DFT results

β-chromic phosphate, magnetic moments reversed on every other (001) plane; mBJ; largest on-site spin moment 2.746 μ_B [expt.: CrPO4 (β, CrVO4 type, Cmcm): ordered moment = 2.5 μB (for Cr, neutron diffraction)]
ordered GaTe0.5S0.5 (R3m, No. 160), uniaxially strained by -2% along [1-100]; r2SCAN+D3(BJ); volume per atom 26 Å³ per atom
Cr2B (Fddd), +3.6% biaxial strain in the (001) plane; DFT-r2SCAN; volume per atom 10 Å³ per atom [expt.: unstrained Cr2B (I4/mcm): volume = 9.67 Å³/atom (diffraction)]
C4H6I2N2Zn (Cmcm), at 4 GPa; rVV10; volume per atom 14 Å³ per atom [expt.: C4H6I2N2Zn (Cmcm) at ambient pressure: volume = 17.37 Å³/atom (220 K, diffraction)]
In2Al4PSb5 (P3m1, No. 156); DFT-PBEsol; E_f -0.1 eV atom⁻¹
PbSi6C3 (R3m, No. 160); DFT-HSE06; calculated Eg 0.0 eV
C13H6F3I2N (P212121); DFT (LDA); calculated Eg 2.3 eV
TiIn3C3 (P63/mmc, No. 194), cell parameters taken from ScIn3C3; DFT-PBEsol; stiffness matrix element C13 78.77 GPa; stiffness matrix element C33 102.1 GPa; stiffness matrix element C44 51.65 GPa; largest on-site spin moment 0.592 μ_B; Poisson's ratio νH in the Hill approximation 0.363; longitudinal wave speed cL in a polycrystal 4.704 km s⁻¹